{"formula": "Sc2CSb", "sg": "P63/mmc", "case": "on the lattice of Ti2CSb", "xc": "GGA-PBEsol", "remark": "without LO-TO splitting", "highest Γ-point phonon frequency [cm-1]": 628}
{"formula": "monoclinic Sc₂SnS₄", "sg": "C2/m", "xc": "HSE", "formation enthalpy [eV atom⁻¹]": -1.63}
{"formula": "tetragonal Zr₆IrPd", "sg": "I4/mmm", "case": "constrained to the Ti₆IrPd lattice", "xc": "HSE", "D(E) averaged from about 0.2 eV below to about 0.2 eV above E_F [states/eV per atom]": 0.524}
{"formula": "trigonal TiSn₃S₃Se₅", "sg": "P3m1", "xc": "r2SCAN+rVV10", "remark": "without LO-TO splitting", "highest Γ-point phonon frequency [cm-1]": 336}
{"formula": "Ti2Sn", "sg": "P63/mmc", "xc": "MS0", "volume per atom [Å³ per atom]": 18.0, "expt.": "volume 17.81 Å³/atom (diffraction)"}
{"formula": "rhombohedral AISe", "sg": "R3̄m", "case": "uniaxial strain ∥ [11̄00]: -0.75%", "xc": "r²SCAN", "frequency of the lowest Γ-point optical mode (negative values denote imaginary frequencies) [cm-1]": 31.45}
{"formula": "rhombohedral Li₃AuSe₂", "sg": "R3̄c", "xc": "ωB97X", "calculated E_g^dir [eV]": 7.574}
{"formula": "tetragonal zirconium(IV) oxide", "case": "shear strain of +1.5% between the [100] and [001] directions", "xc": "r²SCAN", "frequency of the lowest Γ-point optical mode (negative values denote imaginary frequencies) [cm-1]": 103.2, "average high-frequency dielectric constant": 5.072, "directionally averaged long-wavelength refractive index": 2.252, "expt.": "ZrO2 (tetragonal, P42/nmc): refractive index 2.05 (film, visible region, approximate); unstrained ZrO2 (tetragonal, P42/nmc): electronic permittivity 4.9 (average over directions)"}
{"formula": "orthorhombic PdSnBi₂", "sg": "Cmmm", "case": "constrained to the PdSnSb₂ lattice", "xc": "PET-OMat-S (machine-learned potential)", "remark": "without LO-TO splitting", "highest Γ-point phonon frequency [cm-1]": 186}
{"formula": "SrAg2Te2", "sg": "P-3m1", "xc": "LDA", "volume per atom [Å³ per atom]": 27.0}
{"formula": "Zr3In", "sg": "P63/mmc", "xc": "r²SCAN", "formation enthalpy [eV atom⁻¹]": -0.28}
{"formula": "orthorhombic CsNaMg₂SbAs", "sg": "Imm2", "xc": "HSE", "remark": "doubtful: it includes the strain energy of another functional's geometry", "CsNaMg₂Sb₂–CsNaMg₂As₂ mixing energy (P4mm endmembers as reference) [meV per atom]": 6.436}
{"formula": "K2SnHfSe4", "sg": "P2/m", "case": "+1.12% shear strain between [100] and [010]", "xc": "GGA-PBEsol", "frequency of the lowest Γ-point optical mode (negative values denote imaginary frequencies) [cm-1]": 55.46}
{"formula": "KMg4As3", "sg": "P4/mmm", "xc": "PET-MAD-S 1.6+D3(BJ) (machine-learned potential)", "formation enthalpy [eV atom⁻¹]": -0.81}
{"formula": "α-elemental boron", "sg": "R3̄m", "case": "2.5 GPa", "xc": "DD-RSH-CAM", "calculated band gap [eV]": 2.08, "expt.": "B (β (rhombohedral), R-3m) at ambient pressure: band gap 1.6 eV"}
{"formula": "cubic double perovskite strontium aluminum tantalate", "case": "uniaxial strain ∥ [001]: -2.4%", "xc": "LDA", "volume per atom [Å³ per atom]": 11.3}
{"formula": "Co8RhPt", "sg": "P4/m", "xc": "PBEsol+SOC", "magnetization M [Bohr magnetons per atom]": 1.46}
{"formula": "Rb5AuI4", "sg": "I4/mmm", "case": "+1% biaxial strain in the (001) plane", "xc": "r²SCAN", "volume per atom [Å³ per atom]": 50.1}
{"formula": "cubic ScZrRuFe", "sg": "F4̄3m", "case": "under biaxial strain of -0.75% in the (001) plane", "xc": "r²SCAN", "volume per atom [Å³ per atom]": 15.9}
{"formula": "orthorhombic Y₂InSi", "sg": "Amm2", "xc": "GGA-PBEsol", "formation enthalpy [eV atom⁻¹]": -0.68}
{"formula": "monoclinic Cu₂ZnSiS₂Te₂", "sg": "C2", "case": "under biaxial strain of -0.75% in the (001) plane", "xc": "PET-MAD-S 1.6 (machine-learned potential)", "volume per atom [Å³ per atom]": 21.7}
{"formula": "Ba2SrMg2As4", "sg": "C2/m", "xc": "r²SCAN", "calculated band gap [eV]": 0.15}
{"formula": "tetragonal TiCrRu₆", "sg": "P4/mmm", "xc": "r²SCAN", "volume per atom [Å³ per atom]": 13.6}
{"formula": "cubic perovskite strontium ferrate(IV)", "sg": "Pm3̄m", "case": "uniaxial strain ∥ [001]: +4.5%", "xc": "HSE", "remark": "without LO-TO splitting", "highest Γ-point phonon frequency [cm-1]": 544, "expt.": "unstrained SrFeO3 (cubic perovskite, Pm-3m): highest zone-centre phonon 559 cm⁻¹ (300 K, far-infrared ellipsometry)"}